Calculated properties

wurtzite Si0.5Ge0.5; GFN1-xTB (tight binding); mean atomic volume: 23 A^3/atom
K2Na2OI2 (I4/mmm); PBE; mean atomic volume: 32 A^3/atom
zinc scandium aluminum oxide Zn2ScAl3O8 (R-3m); PBEsol; mean atomic volume: 10 A^3/atom
BiTlS3 (R3c), at 0.5 GPa; PET-OMAD-S (machine-learned potential); mean atomic volume: 25 A^3/atom
CZTS (I-4); WC; mean atomic volume: 20 A^3/atom; vs measured: volume = 20.02 Å³/atom (293 K, diffraction)
hafnium niobium vanadium oxide HfNbV2O8 (P2/m), +4.5% biaxial strain in the (001) plane; LDA; mean atomic volume: 11 A^3/atom
ordered Mg0.375Zn0.625O (Pm); MACE-MPA-0+D3(BJ) (machine-learned potential); mean atomic volume: 12 A^3/atom
tin tungsten oxide SnWO5 (I4mm); r²SCAN; mean atomic volume: 18 A^3/atom
Li2Ni2F7 (Ima2); PBE+U; mean atomic volume: 12 A^3/atom
Si4GeC3 (Cm), +0.75% uniaxial strain along [010]; MACE-MPA-0 (machine-learned potential); mean atomic volume: 13 A^3/atom
B20 rhodium silicide (P213); PBEsol; mean atomic volume: 13 A^3/atom; vs measured: RhSi (P21/c): volume = 13.04 Å³/atom (diffraction)
manganese sulfide (P63/mmc), at 3 GPa; PET-OMat-S (machine-learned potential); mean atomic volume: 14 A^3/atom; vs measured: MnS (F-43m) at ambient pressure: volume = 21.95 Å³/atom (diffraction)
barium antimonide BaSb2 (P21/m), +1.5% biaxial strain in the (001) plane; PET-OMat-S (machine-learned potential); mean atomic volume: 37 A^3/atom
strontium aluminum tantalate (P4/mmm), -1% biaxial strain in the (001) plane; PBEsol; mean atomic volume: 12 A^3/atom
2H-copper aluminum oxide, -3% uniaxial strain along [0001]; CHGNet 0.3.0 (machine-learned potential); mean atomic volume: 10 A^3/atom; vs measured: unstrained CuAlO2 (P63/mmc): volume = 9.99 Å³/atom (diffraction)
Mg2Cd2ZnHgTe6 (C2); LDA; mean atomic volume: 32 A^3/atom
Mg2GaAl3O8 (C2/m), -0.8% biaxial strain in the (100) plane; PBE; mean atomic volume: 10 A^3/atom
magnesium chloride (Cmcm); PBE+D3(BJ); mean atomic volume: 25 A^3/atom; vs measured: MgCl2 (P-3m1): volume = 22.68 Å³/atom (diffraction)
CsCl-type MgRh (Pm-3m); revTPSS; mean atomic volume: 15 A^3/atom; vs measured: volume = 14.88 Å³/atom (diffraction)
magnesium zinc oxide MgZn5O6 (P31m), +2% biaxial strain in the (10-10) plane; rigid-ion Morse (force field); mean atomic volume: 12 A^3/atom
iron manganese oxide Fe4MnO8 (C2/m); PBE+U; mean atomic volume: 12 A^3/atom
lead hafnium zirconium oxide Pb2HfZrO6 (P4/mmm); PBEsol; mean atomic volume: 14 A^3/atom
2H-tin disulfide, +2% biaxial strain in the (0001) plane; r2SCAN+D3(BJ); mean atomic volume: 23 A^3/atom
intermetallic IrAl6 (I4/mmm); PBE; mean atomic volume: 16 A^3/atom